Simulation summary

- In<sub>3</sub>AsSbP [Cmc2<sub>1</sub>, No. 36]: GGA-PBE formation energy from the elements 0.01 eV atom⁻¹
- ordered Bi<sub>2</sub>S<sub>1.5</sub>Se<sub>1.5</sub>, sheet: DFT-LDA (remark: doubtful: it includes the strain energy of another functional's geometry) formation energy from the elements -0.30 eV atom⁻¹
- Zn2PBr [R3m], sheet, 1 layer: PBE+D2 (remark: doubtful: it includes the strain energy of another functional's geometry) formation energy from the elements -0.38 eV atom⁻¹
- HfPtSi<sub>2</sub> [Pmn2<sub>1</sub>, No. 31]: GGA-PBEsol formation energy from the elements -0.70 eV atom⁻¹
- Ge<sub>2</sub>SiC [R3m, No. 160]: PBE+D3(BJ) (remark: doubtful: it includes the strain energy of another functional's geometry) formation energy from the elements 0.53 eV atom⁻¹
- ordered LiSi<sub>0.5</sub>Ge<sub>0.5</sub>TaO<sub>5</sub> [C2, No. 5]: DFT-LDA (remark: doubtful: it includes the strain energy of another functional's geometry) formation energy from the elements -2.81 eV atom⁻¹
- Li<sub>6</sub>CdCl<sub>8</sub> [Fm-3m, No. 225]: PBE+D3(BJ) (remark: doubtful: it includes the strain energy of another functional's geometry) formation energy from the elements -1.80 eV atom⁻¹
- Sn2AsBr [Pmn2_1], free-standing 2D crystal, 1-layer: DFT-LDA (remark: doubtful: it includes the strain energy of another functional's geometry) formation energy from the elements -0.36 eV atom⁻¹
- PtBiSb [R3]: r2SCAN meta-GGA formation energy from the elements -0.39 eV atom⁻¹
- low quartz (silica): GGA-PBE formation energy from the elements -2.78 eV atom⁻¹ [experimental value: formation enthalpy -911 kJ/mol (α quartz, 298.15 K)]
- barium metaplumbate [Imma, No. 74]: MACE-MPA-0 (machine-learned potential) formation energy from the elements -1.85 eV atom⁻¹
- AlInGaAs<sub>3</sub> [Cc, No. 9]: r2SCAN meta-GGA (remark: doubtful: it includes the strain energy of another functional's geometry) formation energy from the elements -0.49 eV atom⁻¹
- ordered CdS<sub>0.4</sub>Se<sub>0.4</sub>Te<sub>0.2</sub> [I-4m2, No. 119]: MACE-MPA-0 (machine-learned potential) formation energy from the elements -0.60 eV atom⁻¹
- SiGe [R-3m]: MACE-MPA-0 (machine-learned potential) formation energy from the elements 0.00 eV atom⁻¹
- Ru<sub>2</sub>GaP [P2<sub>1</sub>, No. 4]: r2SCAN meta-GGA (remark: doubtful: it includes the strain energy of another functional's geometry) formation energy from the elements -0.45 eV atom⁻¹
- D022 TaPd<sub>3</sub>: SevenNet-0 (machine-learned potential) formation energy from the elements -0.47 eV atom⁻¹ [experimental value: formation enthalpy -144.4 kJ/mol (direct synthesis calorimetry at 1473 K)]
- Sc<sub>3</sub>B<sub>5</sub>As<sub>8</sub> [Pm, No. 6]: r2SCAN meta-GGA (remark: doubtful: it includes the strain energy of another functional's geometry) formation energy from the elements -0.27 eV atom⁻¹
- ordered Mg<sub>0.4</sub>Cd<sub>0.2</sub>Zn<sub>0.4</sub>O [R3m, No. 160]: GGA-PBE formation energy from the elements -1.80 eV atom⁻¹
- TaMoN<sub>2</sub> [P-6, No. 174]: PET-OMat-S (machine-learned potential) formation energy from the elements -0.68 eV atom⁻¹
- WC-type molybdenum mononitride: GGA-PBEsol (remark: doubtful: it includes the strain energy of another functional's geometry) formation energy from the elements -0.53 eV atom⁻¹ [experimental value: MoN (phase not stated): formation enthalpy -70 kJ/mol]
- Si6SnGe5 [P31m]: GGA-PBEsol formation energy from the elements 0.06 eV atom⁻¹
- ordered In<sub>0.6</sub>Al<sub>0.4</sub>Sb [Imm2, No. 44]: PET-OMat-S (machine-learned potential) formation energy from the elements -0.12 eV atom⁻¹
- InPb4Te5 [I4/mmm]: PET-MAD-S 1.6 (machine-learned potential) formation energy from the elements -0.49 eV atom⁻¹
- Mn<sub>2</sub>PAsS<sub>6</sub> [Cm, No. 8], sheet, 1 layer thick: PBE+D2 (remark: doubtful: it includes the strain energy of another functional's geometry) formation energy from the elements -0.32 eV atom⁻¹